First-principles data

wurtzite InAs [P63mc], (0001) plane strained biaxially by -1.5% by revPBE (remark: without LO-TO splitting) → highest phonon wavenumber at q = 0 (without LO–TO splitting) 205 cm⁻¹ [experiment: InAs (P63mc): highest zone-centre phonon 217.2 cm⁻¹ (nanostructure, 78 K, Raman scattering)]
gallium tantalum oxide GaTaO4 [I41/amd] by DFT (PBEsol) (remark: without LO-TO splitting) → highest phonon wavenumber at q = 0 (without LO–TO splitting) 923 cm⁻¹
α-Mg3Sb2, under biaxial strain of -3% in the (10-10) plane, other dimensions fixed by SevenNet-0+D3(BJ) (machine-learned potential) (remark: without LO-TO splitting) → highest phonon wavenumber at q = 0 (without LO–TO splitting) 242 cm⁻¹
tin selenide SnSe2, two-dimensional (2D) nanosheet, in-plane ε_xx = ε_yy = +3% by DFT (PBEsol) (remark: without LO-TO splitting) → highest phonon wavenumber at q = 0 (without LO–TO splitting) 245 cm⁻¹
WC-type VN by PET-MAD-S 1.6 (machine-learned potential) (remark: without LO-TO splitting) → highest phonon wavenumber at q = 0 (without LO–TO splitting) 614 cm⁻¹
ordered Sc0.25Al0.75N [Pm-3m], +3% strain along [110], no Poisson relaxation by DFT (PBEsol) (remark: without LO-TO splitting) → highest phonon wavenumber at q = 0 (without LO–TO splitting) 695 cm⁻¹
cadmium iron oxide CdFe2O4 [I41/amd] by PET-OMat-S (machine-learned potential) (remark: doubtful; without LO-TO splitting) → highest phonon wavenumber at q = 0 (without LO–TO splitting) 640 cm⁻¹ [experiment: CdFe2O4 (Fd-3m): highest zone-centre phonon 644 cm⁻¹ (powder, Raman)]
cobalt nickel silicide Co2NiSi6 [I4/mmm], uniaxial strain ∥ [100]: -2% by MACE-MPA-0 (machine-learned potential) (remark: without LO-TO splitting) → highest phonon wavenumber at q = 0 (without LO–TO splitting) 366 cm⁻¹
ordered Ge0.5Si0.5O2 [I-4], (001) plane strained biaxially by +0.75% by DFT (PBE) (remark: without LO-TO splitting) → highest phonon wavenumber at q = 0 (without LO–TO splitting) 983 cm⁻¹
platinum nickel silicide PtNiSi2 [Pmc21], at p = 5 GPa by DFT (r2SCAN) (remark: without LO-TO splitting) → highest phonon wavenumber at q = 0 (without LO–TO splitting) 423 cm⁻¹
chalcopyrite CuGaSe2 [I-42d], -1.6% biaxial strain in the (001) plane by PET-OMAD-S (machine-learned potential) (remark: without LO-TO splitting) → highest phonon wavenumber at q = 0 (without LO–TO splitting) 245 cm⁻¹ [experiment: unstrained CuGaSe2 (chalcopyrite, I-42d): highest zone-centre phonon 273 cm⁻¹ (single crystal, E mode, Raman)]
Ti3Co3GeSi2 [P-62m] by SevenNet-l3i5 (machine-learned potential) (remark: without LO-TO splitting) → highest phonon wavenumber at q = 0 (without LO–TO splitting) 386 cm⁻¹
sodium phosphide Na3P [Fm-3m], fixed Na3As cell by DFT (PBEsol) (remark: without LO-TO splitting) → highest phonon wavenumber at q = 0 (without LO–TO splitting) 183 cm⁻¹
hafnium vanadium nickel silicide HfVNiSi2 [I-4m2] by SevenNet-l3i5 (machine-learned potential) (remark: without LO-TO splitting) → highest phonon wavenumber at q = 0 (without LO–TO splitting) 527 cm⁻¹
anatase HfO2 [I41/amd], (001) plane strained biaxially by -1% by DFT (PBE) (remark: without LO-TO splitting) → highest phonon wavenumber at q = 0 (without LO–TO splitting) 660 cm⁻¹ [experiment: unstrained HfO2 (monoclinic, P21/c): highest zone-centre phonon 774 cm⁻¹ (highest Raman-active mode, Raman spectroscopy)]
K3ClI2 [P-3m1], -2.4% biaxial strain in the (11-20) plane by DFT (PBEsol) (remark: without LO-TO splitting) → highest phonon wavenumber at q = 0 (without LO–TO splitting) 159 cm⁻¹